{"formula": "tetragonal barium manganese arsenide", "sg": "I4/mmm, #139", "xc": "r2SCAN+rVV10", "cell volume per atom [Å3/atom]": 23}
{"formula": "NaNiInF6", "sg": "P312", "xc": "r2SCAN+U", "cell volume per atom [Å3/atom]": 13}
{"formula": "monoclinic SbPS2", "sg": "C2/c, #15", "xc": "r2SCAN+D4", "cell volume per atom [Å3/atom]": 26}
{"formula": "rhombohedral Ta6Co7 intermetallic", "sg": "R-3m, #166", "xc": "r²SCAN", "cell volume per atom [Å3/atom]": 13}
{"formula": "monoclinic LaTiO3Cl", "sg": "C2/m, #12", "xc": "r2SCANh", "cell volume per atom [Å3/atom]": 16}
{"formula": "K2PdBr4", "sg": "P4/mmm", "xc": "r2SCAN+rVV10", "cell volume per atom [Å3/atom]": 32, "expt.": "volume = 33.79 Å³/atom (diffraction)"}
{"formula": "cubic AuCdAl intermetallic", "sg": "F-43m, #216", "xc": "r²SCAN", "cell volume per atom [Å3/atom]": 21}
{"formula": "K3CoO3Br", "sg": "P63/m", "xc": "r2SCAN+U", "cell volume per atom [Å3/atom]": 21}